Computed values

DFT-r2SCAN gives SrLaCuSi3 (Fmmm) a plasma frequency ω<sub>p</sub> of 2.63 eV, an RMS Fermi velocity of 3.79 ×10⁵ m/s, a ρ<sub>0λ</sub> product of 28.4 ×10⁻¹⁶ Ω m², a ħω_p,min of 1.99 eV, an ω<sub>p</sub>,max of 3.32 eV and a resistivity × MFP along the best axis of 18.6 ×10⁻¹⁶ Ω m².

DFT-r2SCAN predicts that La6PaO12 (R-3) has a shortest Pa–O distance of 2.19 Å and a shortest La–O distance of 2.37 Å.

r²SCAN+U gives Tl3TiF6 (Immm) a dE_g/dP of -22.2 meV/GPa, a computed volume deformation potential of the band gap a<sub>V</sub> of 0.66 eV, a computed direct-gap volume deformation potential a<sub>V</sub> of 0.66 eV, a d ln M/d ln V of 0.02 and a bulk modulus of elasticity of 29.8 GPa.

r²SCAN+U shifted to the HSE06 gap gives tetragonal Ca<sub>3</sub>Mn<sub>2</sub>Ge<sub>3</sub>O<sub>12</sub> garnet a long-wavelength refractive index of 1.91, a high-frequency relative permittivity of 3.65, a real part of the complex refractive index at 589 nm of 1.97, a long-wavelength birefringence of 0.010, a Δn at 589 nm of 0.015 and an Abbe number of 15. Experimentally, Ca3Mn2Ge3O12 (I41/a) has a size of the birefringence of 0.011 (tetragonal garnet, single crystal, at 632.8 nm, nz - ny, light along [100], low temperature antiferromagnetic state, approximate).

DFT-r2SCAN predicts that rhombohedral Ca<sub>2</sub>Pd<sub>3</sub>Sb (R-3m, No. 166) has a density of states at the Fermi energy of 0.41 per eV per atom.

DFT-r2SCAN predicts that Pd6SnBi (P4/mmm) has a mean Pd Bader volume of 16.4 Å³, a mean Sn Bader volume of 15.6 Å³ and a mean Bi Bader volume of 18.8 Å³.

r²SCAN+U gives tetragonal YCrO<sub>4</sub> (I4<sub>1</sub>22, No. 98) a G of 50.0 GPa, a Young's modulus E of 134 GPa, a Poisson ratio of 0.34, a crystal density of 4.31 g/cm³, a bulk modulus of elasticity of 135 GPa and a universal elastic anisotropy (A<sub>U</sub>) of 2.3. In experiments on YCrO4 (zircon, I41/amd), the bulk modulus is 136 GPa (powder, 300 K, high-pressure XRD).

DFT-r2SCAN predicts that rhombohedral Ni<sub>3</sub>Ga<sub>2</sub> (R-3m, No. 166) has an average volume per atom of 11.7 Å³ per atom.

DFT-r2SCAN gives orthorhombic Mg<sub>6</sub>Ag<sub>5</sub>Au (Cmmm, No. 65) a reflection dip wavelength λ<sub>dip</sub> of 660 nm and a dip reflectance of 71 %.

DFT-r2SCAN predicts that Ba2Pd6GeB (R-3m) has a reflection dip wavelength λ<sub>dip</sub> of 740 nm and a dip reflectance of 41 %.

r²SCAN+rVV10 predicts that hexagonal Ba<sub>2</sub>Pd (P6<sub>3</sub>mc, No. 186) has a real part ε<sub>1</sub> of the complex permittivity for 633 nm light of -0.98 and an absorptive part ε<sub>2</sub> of the complex permittivity for 633 nm light of 10.

DFT-r2SCAN predicts that orthorhombic FeCo<sub>6</sub>Ga<sub>5</sub> (Cmmm, No. 65) has a plasma frequency ω<sub>p</sub> of 3.75 eV, an RMS Fermi velocity of 4.45 ×10⁵ m/s, a ρ<sub>0λ</sub> product of 16.4 ×10⁻¹⁶ Ω m², a ħω_p,min of 1.27 eV, an ω<sub>p</sub>,max of 4.76 eV and a resistivity × MFP along the best axis of 10.0 ×10⁻¹⁶ Ω m².